Within GGA-PBE, ordered Sc0.5In0.5N [R-3m] (-1.2% [1-100] uniaxial strain) (remark: without LO-TO splitting) is found to have a highest zone-center phonon frequency of 569 cm⁻¹.
tetragonal K2SnCl6 [P4/mnc] was studied in LDA, where its calculated band gap equals 2.4 eV.
ScBN2 [Cm] (biaxial ε_∥ = +1.6%, (100) plane) was studied in GGA-PBEsol, where its energy relative to the unstrained cell equals 6.171 meV/atom and its mean in-plane stress, positive in tension equals 6.440 GPa.
HfCl4 [P2/c] was studied in PBE+D3(BJ), where its lowest optical phonon at the zone centre (negative if imaginary) equals 39.49 cm⁻¹, its mean electronic relative permittivity equals 3.241 and its long-wavelength refractive index (mean over directions) equals 1.800.
Ba2LaNbO6 [C2/m] was studied in AM05, where its formation energy equals -3.2 eV per atom.
Within r2SCAN+D3(BJ), Se [R-3] is found to have a volume of 27 Å³ per atom. Experimentally, it has a volume of 27.51 Å³/atom (diffraction).
La2MnAlO6 [P4/mmm] was studied in MACE-MPA-0 (machine-learned potential), where its lowest optical phonon at the zone centre (negative if imaginary) equals 49.20 cm⁻¹.
Within PBE+U, AgCdVF6 [P-31c] is found to have a formation energy of -2.5 eV per atom.
Within HSE, a freestanding sheet of MoSSe (both in-plane lattice constants changed by -1%) is found to have a calculated smallest direct gap of 2.172 eV.
RuCuCo [Imm2] was studied in PET-OMat-S (machine-learned potential), where its volume equals 12 Å³ per atom.
Within GGA-PBEsol, WMoS2Se2 [P-3m1] (-0.5% [1-100] uniaxial strain) is found to have a hole mass (harmonic mean over directions) of 1.139 m_e.
Within r²SCAN, LiNb2VO8 [Pmmn] is found to have a net magnetic moment of 0.0 μB per atom.
cubic Ba2BiSbO6 (-2% [111] uniaxial strain) was studied in GGA-PBE, where its volume equals 16 Å³ per atom. As measured, unstrained Ba2BiSbO6 (Fm-3m) has a volume of 15.79 Å³/atom (diffraction).
Within GGA-PBE, HfReS2Te2 [Imm2] (biaxial ε_∥ = +1%, (001) plane) is found to have a density of states within about 0.4 eV of the Fermi level of 0.480 states/eV per atom, an energy relative to the unstrained cell of 1.329 meV/atom and a mean in-plane stress, positive in tension of 0.749 GPa.
Hf2ZrMoO8 [Amm2] was studied in GGA-PBE, where its formation energy equals -3.0 eV per atom.
Within PBE+D3(BJ), W4S5Te3 [Pm] is found to have a shortest distance from W to its first shell of neighbours of 2.389 Å and a longest distance from W to its first shell of neighbours of 2.718 Å.
CaF2-type CoSi2 was studied in r²SCAN (remark: without LO-TO splitting), where its highest zone-center phonon frequency equals 351 cm⁻¹.
Within PET-MAD-S 1.6+D3(BJ) (machine-learned potential), trigonal Te (+2% biaxial (0001) strain at constant perpendicular cell length) (remark: without LO-TO splitting) is found to have a highest zone-center phonon frequency of 137 cm⁻¹. Experiment gives unstrained Te (crystalline tellurium, P3121) a highest zone-centre phonon of 142 cm⁻¹ (Raman scattering).
Within revPBE, ZrO2 [P42/nmc] (+2% [100] uniaxial strain, lateral dimensions fixed) is found to have an energy relative to the unstrained cell of 4.489 meV/atom and a uniaxial stress, positive in tension of 5.981 GPa.
Within SCAN, ordered AlSb0.75P0.25 [P-43m] (P-43m atomic arrangement) is found to have a calculated band gap of 1.1 eV.
Within r2SCAN+rVV10, L12 Ni3Ge is found to have a bulk modulus of 222 GPa.
Within rev-vdW-DF2, Mg2Pb3S4Se [Imm2] (biaxial ε_∥ = +2%, (001) plane) is found to have a hole mass (harmonic mean over directions) of 0.414 m_e.
γ-TiCu [P4/nmm] (+1.6% [100] uniaxial strain, lateral dimensions fixed) was studied in SevenNet-l3i5 (machine-learned potential), where its energy relative to the unstrained cell equals 1.894 meV/atom and its uniaxial stress, positive in tension equals 2.612 GPa.
Within PET-OMat-S+D3(BJ) (machine-learned potential), GeSn2N4 [Pm] is found to have a formation energy of 0.1 eV per atom.